Simulation summary

Formula, Space group, System, Functional, Result, expt.
Zn2Cd2SeTe3, C2, -, HSE06, calculated band gap 1.68 eV, -
ordered Ta1.5Nb0.5Mo, P4/mmm, -, HSE06, volume 17.0 Å³/atom, -
Ti5Re3, P4/mmm, -, PET-MAD-S 1.6 (machine-learned potential), lowest optical phonon at the zone centre (negative if imaginary) 58.57 cm⁻¹, -
RbScC2S6, R-3, -, PBEsol, hole mass (harmonic mean over directions) 1.202 m_e; shear modulus (Hill average) 9.48 GPa; Young's modulus (Hill average) 25.30 GPa; elastic constant C11 47.78 GPa; elastic constant C12 15.98 GPa; elastic constant C13 18.45 GPa, -
ScGeS, P4/nmm, at the lattice parameters of YGeS, r²SCAN, mean distance to the nearest neighbour 2.715 Å; mean distance from the Sc site to its 9 nearest neighbours 2.995 Å, -
InCrO2, R-3m, -, HSE06, lowest optical phonon at the zone centre (negative if imaginary) 68.62 cm⁻¹, -
MgCd3SeS3, R3m, -, r²SCAN, hole mass (harmonic mean over directions) 0.453 m_e; highest zone-centre vibration of the computed cell 326.8 cm⁻¹; energy of mixing from MgCd3S4 and MgCd3Se4 in the P-43m structure 4.629 meV/atom, -
VRh, P2/m, +2% biaxial strain in the (001) plane, vdW-DF3-opt2, volume 13.7 Å³/atom, unstrained VRh (P4/mmm): volume = 13.58 Å³/atom (diffraction)
ScIn2AlN4, R-3m, -, PBEsol, volume 11.1 Å³/atom, -
CuAl3As2Se2, P-4m2, -, HSE06, calculated band gap 2.07 eV, -
Mg3ZnS2Te2, Pmm2, -, GW (G₀W₀@r²SCAN), calculated band gap 3.29 eV, -
Sc4AlGa3, Cm, at 10 GPa, PBEsol, calculated band gap 0.00 eV, -
W4AlGe, I422, -, r²SCAN, formation energy 0.21 eV/atom, -
ordered HfS1.5Se0.5, Pm, -, vdW-DF3-opt1, lowest optical phonon at the zone centre (negative if imaginary) 57.86 cm⁻¹, -
CdZn5Te6, Pmm2, -, PET-OMAD-S (machine-learned potential), volume 29.0 Å³/atom, -
rhombohedral CsGeBr3, -, -, PBEsol, calculated smallest direct gap 0.465 eV, -